Computed values

compound & space group & system & expt. & functional & remark & result \\
\hline
Li2NbVS4 & P-6m2 & - & - & DFT (PBEsol) & - & elastic Debye temperature 532.9 K \\
K2Li2HfS4 & C2/m & +2.25% shear strain between [010] and [001] & - & DD-RSH-CAM & - & calculated smallest direct gap 3.217 eV \\
orthorhombic Zn5CuSiO8 & Immm & - & - & DFT (PBEsol) & - & density of states within about 0.4 eV of the Fermi level 0.114 states/eV per atom; spin polarisation near the Fermi level -10.71 % \\
monoclinic C7H3F2As & P21/m & - & - & HSE06+D3 & - & volume 13.9 Å³ per atom \\
Pd6SbTe2 & I4mm & -0.5% biaxial strain in the (001) plane & - & DFT (r2SCAN) & - & density of states within about 0.2 eV of the Fermi level 0.508 states/eV per atom; energy relative to the unstrained cell 0.443 meV/atom; mean in-plane stress, positive in tension -0.494 GPa \\
WMoS3Se & - & freestanding sheet, uniaxially strained in-plane by +2%, normal to a shortest lattice vector & - & HISS & - & calculated smallest direct gap 2.116 eV; energy relative to the unstrained cell 5.231 meV/atom; uniaxial stress, positive in tension 2.830 N/m \\
tetragonal Na2TlNbO4 & I-42m & +1% (110) biaxial strain & - & hybrid DFT (HSE06) & - & calculated smallest direct gap 4.716 eV; hole mass (harmonic mean over directions) 2.264 m_e \\
tetragonal VNbO5 & P4/nmm & -0.75% [100] uniaxial strain & - & r2SCAN+D3(BJ) & - & volume 13.1 Å³ per atom \\
rhombohedral Bi4SSeTe4 & R3m & +2% axial strain along [11-20] at fixed cross-section & - & r2SCAN+rVV10 & - & mean distance to the nearest neighbour 3.027 Å; shortest distance from S to its first shell of neighbours 3.015 Å; longest distance from S to its first shell of neighbours 3.046 Å \\
tetragonal KF5 & I41/amd & - & - & hybrid DFT (HSE06) & - & mean electron effective mass 0.47 electron masses \\
IrPd3Ge4 & Pm & - & - & SevenNet-l3i5 (machine-learned potential) & - & lowest optical phonon at the zone centre (negative if imaginary) 64.36 cm⁻¹ \\
monoclinic Li2SnGeS4 & Cm & -1% (100) biaxial strain & - & hybrid DFT (HSE06) & - & calculated smallest direct gap 2.897 eV; energy relative to the unstrained cell 1.593 meV/atom; mean in-plane stress, positive in tension -0.852 GPa \\
monoclinic FeCo3Au3 & Cm & +1.5% [100] uniaxial strain & - & DFT (r2SCAN) & - & net magnetic moment 1.27 μB per atom \\
GaCl2 & Cm & - & - & hybrid DFT (HSE06) & - & calculated smallest direct gap 4.795 eV; hole mass (harmonic mean over directions) 0.777 m_e \\
tetragonal Ti4CoCu8Al3 & P4/mmm & -1.6% (001) biaxial strain & - & DFT (PBEsol) & doubtful & energy relative to the unstrained cell 2.152 meV/atom \\
C2H6Zn & P21/c & at 3 GPa & - & r2SCAN+rVV10 & - & calculated smallest direct gap 4.579 eV \\
orthorhombic Hf3PO & Cmcm & - & - & optPBE-vdW & - & formation energy -1.63 eV per atom \\
delafossite silver aluminate & R-3m & +1.5% [11-20] uniaxial strain & - & DFT (PBEsol) & - & mean electron effective mass 0.50 electron masses \\
monoclinic Sc2Zr3Co2 & C2/m & pressure: 4.5 GPa & - & DFT (r2SCAN) & - & density of states within about 0.2 eV of the Fermi level 1.039 states/eV per atom \\
triclinic C10H8Br2Cl2N2Pt & P-1 & pressure: 1 GPa & C10H8Br2Cl2N2Pt (P-1) at ambient pressure: volume = 13.07 Å³/atom (150 K, diffraction) & HSE06+D3(BJ) & - & volume 12.0 Å³ per atom \\
tetragonal LaIr2Zn2 & I4/mmm & - & - & rev-vdW-DF2 & - & density of states within about 0.2 eV of the Fermi level 0.441 states/eV per atom \\
tetragonal Hf4Fe3Rh & P4/mmm & - & - & DFT (PBEsol) & - & lowest optical phonon at the zone centre (negative if imaginary) 52.60 cm⁻¹ \\
orthorhombic In3AlNP3 & Amm2 & - & - & DFT (r2SCAN) & - & elastic Debye temperature 328.9 K \\
monoclinic Sc8C2N2Se3S & C2/m & - & - & SevenNet-l3i5 (machine-learned potential) & - & volume 15.8 Å³ per atom \\